Simulation summary

SevenNet-0 (machine-learned potential) predicts that MnFe$_{2}$Co (P3m1, trigonal) has a heat of formation of -0.1 eV atom⁻¹. GGA-PBEsol gives LiAuCu (Imma) a mean atomic volume of 16 Å3/atom. GGA-PBEsol predicts that TaNbSe5 (Amm2) (at 0.5 GPa) has a longest center-to-vertex distance in the Se coordination polyhedron of 2.637 Å and a volume change of -0.762 %. r²SCAN predicts that Hf$_{2}$TiMoSi$_{4}$ (Pmmm, orthorhombic) has a mean atomic volume of 16 Å3/atom. r²SCAN predicts that B$_{2}$NAs (P3m1, trigonal) (remark: doubtful: it includes the strain energy of another functional's geometry) has a heat of formation of 0.3 eV atom⁻¹. SevenNet-0 (machine-learned potential) predicts that Mg$_{3}$Al$_{2}$N$_{4}$ (C2/c, monoclinic) has a mean atomic volume of 11 Å3/atom. GGA-PBE gives rocksalt NbN a heat of formation of -1.0 eV atom⁻¹. Experimentally, NbN (ε, hexagonal, P63/mmc) has a formation enthalpy of -236.6 kJ/mol. GGA-PBE gives cubic SnTiO$_{3}$ (Pm-3m, cubic) a calculated VBM–CBM gap of 1.1 eV. In experiments on SnTiO3 (R-3), the band gap is 1.82 eV (powder, diffuse reflectance). GGA-PBEsol predicts that GaAl$_{3}$As$_{3}$Sb (Ima2, orthorhombic) has a heat of formation of -0.3 eV atom⁻¹. GLLB-SC gives MgZnO$_{2}$ (R-3m, rhombohedral) (-1% biaxial strain in the (0001) plane) a hole eff. mass (directional harmonic avg.) of 1.188 m_0. LDA predicts that Mg2AgCd (Fm-3m) (+1% uniaxial strain along [111]) has a mean atomic volume of 18 Å3/atom. GGA-PBE gives SiO$_{2}$ (I-42d, tetragonal) a lowest zone-centre optic mode frequency (negative when imaginary) of 137.7 cm^-1.